Simulation summary

crystal, space group, experiment, functional, V/N [Å³ per atom]
MnCo2Sn, "Fm-3m, #225", volume = 13.57 Å³/atom (diffraction), GGA-PBEsol, 12.9